ErPd2Si2 (I4/mmm): calculated and measured properties

Lattice constant c. Calculations give 9.91 Å with GGA-PBEsol. Measurements give 9.876 Å (tetragonal ThCr2Si2-type, 300 K, powder X-ray diffraction) and 9.855 Å (diffraction).

Lattice constant a. Calculations give 4.091 Å with GGA-PBEsol. Experiment gives 4.099 Å (tetragonal ThCr2Si2-type, 300 K, powder X-ray diffraction) and 4.072 Å (diffraction).

Volume. Calculations give 16.99 Å³/atom with PET-OMat-S (machine-learned potential), 16.62 Å³/atom with GGA-PBEsol and 16.71 Å³/atom with r²SCAN. Experiment gives 16.34 Å³/atom (diffraction).

Net moment. Calculations give 0.48 μB/atom with PBEsol+SOC, 0.609 μB/atom with HSE12s, 0.573 μB/atom with r²SCAN, 0.504 μB/atom with GGA-PBEsol and 0.603 μB/atom with HSE. In the lab it is 1.52 μB (saturation moment per atom, single crystal, in a saturating field, along c, 1.8 K, vibrating-sample magnetometry at 120 kOe along the easy c axis).